Simulation summary

Crystal, Space group, System, Method, Remark, Result, lab value
InSiTe3, P-31m, -, vdW-DF-cx, -, energy of formation -0.2 eV/atom, -
Zr4Ti2B3C, "C2, No. 5", -, r2SCAN meta-GGA, -, energy of formation -0.5 eV/atom, -
Ag2HgSiSe2Te2, Fmm2, -, DFT-LDA, -, density of states within about 0.2 eV of the Fermi level 0.061 states/eV per atom, -
Ni2ZrMg, "Fm-3m, No. 225", -, r2SCAN meta-GGA, -, lowest optical phonon at the zone centre (negative if imaginary) 119.8 cm⁻¹, -
In3Co2Ta3, "P-62m, No. 189", -, r2SCAN meta-GGA, -, volume 17 Å³/atom, -
τ-MnAl, P4/mmm, -0.8% biaxial strain in the (110) plane, r2SCAN meta-GGA, -, lowest optical phonon at the zone centre (negative if imaginary) 278.2 cm⁻¹, -
RbNaTeBr4Cl2, C2, -, rSCAN, -, calculated smallest direct gap 3.041 eV, -
Hg2CdSSe2, "Cmc21, No. 36", -, GGA-PBEsol, -, volume 27 Å³/atom, -
Bi2Sr2S7, "Imma, No. 74", -, SevenNet-0 (machine-learned potential), without LO-TO splitting, top optical phonon 295 cm-1, -
Zn6S3Se2Te, "P3m1, No. 156", under biaxial strain of +0.75% in the (0001) plane, Stillinger-Weber (force field), -, volume 23 Å³/atom, -
Zr2Se, "P63/mmc, No. 194", -, CHGNet 0.3.0 (machine-learned potential), -, volume 21 Å³/atom, Zr2Se (Pnnm): volume = 19.91 Å³/atom (diffraction)
NbSe2I2, "C2/m, No. 12", -, HSE06+D3, -, lattice constant a 7.120 Å; lattice constant b 11.99 Å; lattice constant c 7.633 Å; density 5.494 g/cm³; mean distance to the nearest neighbour 2.613 Å; β of the conventional cell 110.6 °, -
GeTeH2, "Cm, No. 8", -, HSE06 hybrid DFT, -, calculated band gap 2.3 eV, -
GaAl3BP5, R3m, "+2% biaxial strain in the (0001) plane, other dimensions held", r2SCAN meta-GGA, -, lowest optical phonon at the zone centre (negative if imaginary) 71.44 cm⁻¹, -
ordered Ti3ZnAl0.5In1.5, "I4mm, No. 107", -, GGA-PBEsol, -, density of states within about 0.4 eV of the Fermi level 0.905 states/eV per atom; shear modulus (Hill average) 60.31 GPa; Young's modulus (Hill average) 154.1 GPa; highest zone-centre vibration of the computed cell 292.7 cm⁻¹; energy of mixing from Ti3ZnAl2 and Ti3ZnIn2 in the P4/mmm structure 4.974 meV/atom; Poisson's ratio (Hill average) 0.277, -
Ta2Ti3Mn, R-3m, -, RPA@r2SCAN, -, energy of formation 0.0 eV/atom, -
ZnK3F6, "P-1, No. 2", -, HSE03, -, bulk modulus 35 GPa, -
RaS2, C2/c, -1.6% biaxial strain in the (001) plane, GGA-PBEsol, -, volume 30 Å³/atom, -
Bi6Ga5In, "P3m1, No. 156", under biaxial strain of -2% in the (0001) plane, PET-OMAD-S (machine-learned potential), without LO-TO splitting, top optical phonon 178 cm-1, -
GaPtNb, "F-43m, No. 216", -, LDA (VWN), doubtful, hole mass (harmonic mean over directions) 0.167 m_e, -
NiO, "R-3m, No. 166", "-3% [1-100] uniaxial strain, lateral dimensions fixed", PBEsol+SOC, -, net moment 0.0 μB/atom, -
Ga2AlAsO7, "Cm, No. 8", -, r2SCAN meta-GGA, -, volume 11 Å³/atom, -
CuLiBaSi, "R3m, No. 160", -, r2SCAN meta-GGA, -, phonon-limited resistivity at 300 K 38 μΩ cm, -
Cu2YLa, "P4/mmm, No. 123", -, HSE06 hybrid DFT, doubtful: it includes the strain energy of another functional's geometry, energy of formation -0.2 eV/atom, -
Nb3Pd2, I4/mmm, -3% biaxial strain in the (001) plane, GGA-PBEsol, -, volume 16 Å³/atom, -
InRhNbLi, "F-43m, No. 216", -, HSE06 hybrid DFT, -, calculated smallest direct gap 1.469 eV; hole mass (harmonic mean over directions) 0.325 m_e, -
Al2Ga2BP5, "R3m, No. 160", -, r2SCAN meta-GGA, -, hole mass (harmonic mean over directions) 0.281 m_e, -
ReIn, P6/mmm, -, GGA-PBEsol, -, volume 20 Å³/atom, -
AuK3CsCl3, "Pm-3m, No. 221", "+3% equibiaxial strain in (111), other strain components zero", HISS+SOC, -, calculated smallest direct gap 4.492 eV, -
Ge6SiC, "P3m1, No. 156", -, GGA-PBEsol, without LO-TO splitting, top optical phonon 629 cm-1, -
AuTa, "P4/nmm, No. 129", -2.4% [100] uniaxial strain, PET-OMAD-S (machine-learned potential), -, "energy relative to the unstrained cell 6.157 meV/atom; uniaxial stress, positive in tension -4.597 GPa", -
VHf3N4, "Pmm2, No. 25", -, GGA-PBEsol, -, elastic Debye temperature 525.1 K, -